In experiments on bulk La (fcc, Fm-3m), the band gap is 0 eV (a metal, no gap). DFT (PBEsol) predicts that the (0 0 1) facet of fcc La [Fm3̄m] (7.7 Å film) has a computed band gap of 0.00 eV.

In the lab, bulk Pd0.5Co0.5 (alloy) shows a band gap of 0 eV (metallic, no gap). DFT (PBE) gives the (11-20) surface of CoPd [P-6m2] (6.6 Å film) a computed band gap of 0.00 eV.

PBE0@PBE predicts that the (0 1 0) facet of lithium strontium antimonide LiSrSb [Pnma] (9.5 Å film) has a computed band gap of 2.27 eV.

HSE06@PBE gives Zn3S2Se [R3] a computed band gap of 2.96 eV.

DFT (PBEsol) predicts that the (1 0 0) facet of ZrSiSe [P4/nmm] (3.6 Å film) has a computed band gap of 0.00 eV.

vdW-DF-cx predicts that a 2D slab of zirconium molybdenum oxide ZrMo₂O₈ [P3̄m1] (2 layers) has a computed band gap of 3.18 eV.

DFT (PBEsol) gives the (0 1 0) facet of Hg₂Zn₃S₄Se [Imm2] (7.9 Å film) a computed band gap of 0.92 eV.

HSE06@PBE predicts that Ge3SSeTe [Cm] has a computed band gap of 0.19 eV.

DFT (PBEsol) gives the (0 1 0) facet of intermetallic Ru₂PtNi [Cm] (8.0 Å film) a computed band gap of 0.00 eV.

Experiment gives GeO2 (rutile, P42/mnm) a band gap of 4.68 eV (10 K, optical absorption). DFT-LDA predicts that α-cristobalite GeO₂ has a computed band gap of 3.36 eV.

In the lab, InSe (gamma, layered, R3m) shows an optical gap of 1.55 eV (few layers, 4 layers, 300 K, photoluminescence). r2SCAN+D3(BJ) predicts that a 2D slab of γ-InSe (1 layer) has a computed band gap of 2.05 eV.

DFT-LDA gives a 2D slab of ordered Zr₀.₇₅Ti₀.₂₅Se₂ [Pmm2] (2 layers) a computed band gap of 0.17 eV.

B3LYP predicts that the scandium aluminum indium nitride Sc₂AlIn₃N₆ [P2/m] has a computed band gap of 2.43 eV.

Experimentally, In0.5Ga0.5P (alloy, F-43m) has a band gap of 1.9 eV (295 K). HSE06@PBE predicts that ordered In₀.₅Ga₀.₅P [P3m1] has a computed band gap of 1.40 eV.

In the lab, bulk InSb (zincblende, F-43m) shows a band gap of 0.17 eV (300 K). WC predicts that the (1 1 0) facet of zinc-blende InSb (11.5 Å film) has a computed band gap of 0.59 eV.

RPBE gives CdZnAl₃GaO₈ [P1̄] a computed band gap of 2.00 eV.

HSE06@PBE gives the (112̄0) facet of HgAs₂O₆ [P3̄1m] (7.4 Å film) a computed band gap of 3.58 eV.

DFT (PBEsol) predicts that a (010) film of Sc2Pt3Si2 (about 13 Å thick, with Y for the outermost Sc) has a computed band gap of 0.00 eV.

hybrid DFT (HSE06) predicts that a 2D slab of HfSnS₂Se₂ [P2/m] (2 layers) (remark: doubtful: so small a gap may close between the k-points) has a computed band gap of 0.09 eV.

HSE06@PBE gives the (110) surface of NaLiSe [F-43m] (9.2 Å film) (remark: doubtful: the cells may differ in a second way, such as a distortion that only some of them made, so their differences needn't come from the stated change) a computed band gap of 3.15 eV.

Measurements on bulk In (I4/mmm) find a band gap of 0 eV (a metal, no gap). DFT (PBEsol) predicts that the (0 0 1) facet of bct In (11.2 Å film) has a computed band gap of 0.00 eV.

HSE06@PBE gives a sheet of ZnGeCl6 a computed band gap of 3.89 eV.

When bulk ZnO (P63mc) is measured, the band gap is 3.44 eV (0 K, direct). DFT-LDA gives the (101̄0) facet of wurtzite ZnO [P6₃mc] (5.6 Å film) a computed band gap of 1.29 eV.

Measurements on bulk SiC (3C, F-43m) find a band gap of 2.2 eV (bulk). HSE06@PBE gives the (1 1 0) facet of 3C-SiC (9.3 Å film, hydrogen-capped) a computed band gap of 2.97 eV.